DFT results

[PBEsol] Hf2GeSiO8 (Cmmm): lowest optical phonon at the zone centre (negative if imaginary) = 59.19 cm⁻¹, mean electronic relative permittivity = 4.526, long-wavelength refractive index (mean over directions) = 2.127
[r2SCAN] eitelite Na2MgC2O6: lowest optical phonon at the zone centre (negative if imaginary) = 108.2 cm⁻¹, mean electronic relative permittivity = 2.413, long-wavelength refractive index (mean over directions) = 1.553, birefringence (extraordinary less ordinary index) = -0.149; vs experiment: refractive index 1.6052 (eitelite, at 589 nm, in the basal plane)
[PBE] SrPbSn2O6 (P4/mmm): lowest optical phonon at the zone centre (negative if imaginary) = -88.28 cm⁻¹
[PET-OMAD-S (machine-learned potential)] KNbH3 (Pm-3m), -1% biaxial strain parallel to (111): lowest optical phonon at the zone centre (negative if imaginary) = 48.62 cm⁻¹
[PET-MAD-S 1.6+D3(BJ) (machine-learned potential)] trigonal tellurium, applied [1-100]–[11-20] shear of +2.25%: lowest optical phonon at the zone centre (negative if imaginary) = 85.29 cm⁻¹
[rev-vdW-DF2] aluminium nitride (P63/mmc): lowest optical phonon at the zone centre (negative if imaginary) = -42.22 cm⁻¹
[PET-OMAD-S (machine-learned potential)] TaMo3N4 (P2/m): lowest optical phonon at the zone centre (negative if imaginary) = -149.7 cm⁻¹
[PET-MAD-S 1.6 (machine-learned potential)] Hg6S5Se (P3m1): lowest optical phonon at the zone centre (negative if imaginary) = 15.96 cm⁻¹
[PET-MAD-S 1.6 (machine-learned potential)] HfTaC2 (P4/mmm): lowest optical phonon at the zone centre (negative if imaginary) = 125.8 cm⁻¹
[PET-OMat-S (machine-learned potential)] Cu4CdCaSn2S8 (P-42m): lowest optical phonon at the zone centre (negative if imaginary) = 43.05 cm⁻¹
[EAM (force field)] FePtPd3Ni3 (P-4m2): lowest optical phonon at the zone centre (negative if imaginary) = 96.40 cm⁻¹
[PET-OMat-S (machine-learned potential)] TiW3Co8 (P-4m2): lowest optical phonon at the zone centre (negative if imaginary) = -66.87 cm⁻¹
[Stillinger-Weber (force field)] Cd4Zn2S5Te (P3m1), at 1 GPa: lowest optical phonon at the zone centre (negative if imaginary) = 41.61 cm⁻¹
[PET-OMat-S (machine-learned potential)] Co2PdNiAs2 (P-62m): lowest optical phonon at the zone centre (negative if imaginary) = -25.92 cm⁻¹
[MACE-MPA-0 (machine-learned potential)] LiCaZn2 (F-43m): lowest optical phonon at the zone centre (negative if imaginary) = 99.50 cm⁻¹
[PBEsol] 2H-carborundum (P63mc), +1.5% biaxial strain parallel to (10-10): lowest optical phonon at the zone centre (negative if imaginary) = 252.7 cm⁻¹, mean electronic relative permittivity = 7.243, long-wavelength refractive index (mean over directions) = 2.691; vs experiment: unstrained SiC (2H, P63mc): refractive index 2.6686 (at 500 nm); unstrained SiC (P63mc): electronic permittivity 6.51 (in the basal plane, long-wavelength limit of Cauchy fit to measured indices)